Within DFT-r2SCAN, TiSi2C3 in P63mc is found to have an electron band mass of 0.83 mₑ. Within DFT-PBEsol, ordered BeHg2Te2.5Se0.5 in Cm, No. 8 is found to have a heat of formation of -0.23 eV atom⁻¹. Within HSE06+D3(BJ), WMo2S5Se in P3m1, No. 156 is found to have an electron band mass of 0.57 mₑ. GaInAsN in P3m1, No. 156 was studied in PET-OMat-S (machine-learned potential), where its min. optical phonon freq. at Γ (imag. as negative) equals 15.30 cm-1. Hf3CP2 in Immm, No. 71 was studied in DFT-HSE06, where its V/N equals 16.1 Å³ per atom. ordered Mg0.5Zn0.5In2O4 in R3m, No. 160 was studied in DFT-PBEsol, where its heat of formation equals -1.75 eV atom⁻¹. Within DFT-r2SCAN, ordered K1.5Na0.5N2F in Cm, No. 8 (remark: without LO-TO splitting) is found to have a highest Γ-point phonon frequency of 1938 cm-1. Within DFT-r2SCAN, InAuSb2 in Cmmm, No. 65 is found to have a heat of formation of -0.07 eV atom⁻¹. GaBr2I in P-1, No. 2 (pressurized to 4 GPa) was studied in rVV10 (remark: without LO-TO splitting), where its highest Γ-point phonon frequency equals 300 cm-1. Within r2SCAN+D4, RbZn2BO3Cl2 in R32, No. 155 is found to have a heat of formation of -2.06 eV atom⁻¹. Ag2GaBSSe3 in P1, No. 1 was studied in DFT-r2SCAN, where its ε∞ (isotropic average) equals 7.631 and its directionally averaged long-wavelength refractive index equals 2.763. Within DFT-r2SCAN, Y2HfN3 in P-3m1, No. 164 is found to have an electronic DOS in a window of about ±0.2 eV centered on the Fermi energy of 0.177 states/eV per atom. Within r2SCAN+SOC, W3NbSi8 in P4/mmm, No. 123 is found to have a V/N of 13.7 Å³ per atom. Nb3WMo6 in Amm2, No. 38 was studied in optB86b-vdW (remark: doubtful: it includes the strain energy of another functional's geometry), where its mixing enthalpy with respect to I4/mmm W2Mo3 and I4/mmm Nb2Mo3 equals -13.29 meV/atom. Within DFT-r2SCAN, TiTa2V3N6 in P3m1 is found to have a volumetric mass density of 9.407 g/cm^3, a mean nearest-neighbor separation of 2.113 angstrom, a lattice parameter a of 2.839 angstrom, a lattice parameter c of 16.35 angstrom and a ⟨dNN⟩ (V site, 6-fold coordination) of 2.092 angstrom. Within SevenNet-0 (machine-learned potential), Au2CuSn in R3m, No. 160 (remark: without LO-TO splitting) is found to have a highest Γ-point phonon frequency of 171 cm-1. ordered Rb0.5K0.5O in C2/c, No. 15 (+2.25% uniaxial strain parallel to [001]) was studied in DFT-r2SCAN, where its V/N equals 20.6 Å³ per atom. Within MACE-MPA-0 (machine-learned potential), CsK2TlCl4 in P2/m is found to have a V/N of 36.0 Å³ per atom. In the lab, Ga0.2In0.8N (alloy, P63mc) shows a band gap of 0.98 eV (film, 10 K, photoluminescence). Within M06-SX, ordered Ga0.2In0.8N in Imm2, No. 44 is found to have a calculated bandgap of 0.98 eV. Within DFT-PBEsol, Cs2NaInBr4 in P2/m, No. 10 is found to have a min. optical phonon freq. at Γ (imag. as negative) of 20.47 cm-1, an ε∞ (isotropic average) of 3.384 and a directionally averaged long-wavelength refractive index of 1.839. Within DFT-PBEsol, HgBe4S5 in I-4m2, No. 119 is found to have an isotropic shear modulus μ (Hill approximation) of 48.42 GPa, an E_VRH of 122.9 GPa, an elastic constant C11 of 159.3 GPa, an elastic constant C12 of 33.48 GPa and an elastic constant C13 of 66.47 GPa. In2PbBr2I2 in C2/m, No. 12 (ε_biax = +1.6% in the (100) plane) was studied in DFT-r2SCAN, where its min. optical phonon freq. at Γ (imag. as negative) equals 21.83 cm-1, its ε∞ (isotropic average) equals 5.811 and its directionally averaged long-wavelength refractive index equals 2.411. Pb2Sn2Se2STe in Cm was studied in DFT-HSE06, where its mean S–neighbor distance (6 nearest neighbors) equals 3.000 angstrom and its mean Se–neighbor distance (6 nearest neighbors) equals 3.083 angstrom. Within HISS, CuAlF6 in R-3, No. 148 is found to have a magnetic moment of 0.25 μ_B/atom.